Simulation summary

According to HSE06, Zr4RhFe [I422] (remark: doubtful: it includes the strain energy of another functional's geometry) has an E_form of -0.18 eV per atom.

At the HSE06 level, Co1 Cu3 Mg4 [P4/mmm, no. 123] shows a net magnetization of 0.20 μB per atom.

At the LAK level, HfFeIrAl [F-43m] shows a hole effective mass m_h* harmonically averaged over directions of 0.305 m_0.

According to PET-OMAD-S (machine-learned potential), Au1 Cs1 Se1 [Cmcm, no. 63] has a volume per atom of 35.1 Å³ per atom. When it is measured, the volume is 35.34 Å³/atom (diffraction).

According to PBEsol, Co1 Ti4 [I4/m, no. 87] has an E_form of -0.17 eV per atom.

At the HSE06+D3 level, Cl1 H2 I3 Lu2 [P3m1, no. 156] shows a mass density of 6.543 g/cm³, an average nearest-neighbour interatomic distance of 2.603 Å, a lattice parameter a of 3.853 Å, a unit-cell edge length c of 15.16 Å and a mean Lu–neighbor distance (3 nearest neighbors) of 2.225 Å.

At the PET-OMat-S (machine-learned potential) level, FeCo4Pt [Amm2] shows an E_form of -0.04 eV per atom.

At the RPA@r2SCAN level, B2 Co3 Sc1 [P6/mmm, no. 191] (remark: doubtful: it includes the strain energy of another functional's geometry) shows an E_form of -0.43 eV per atom.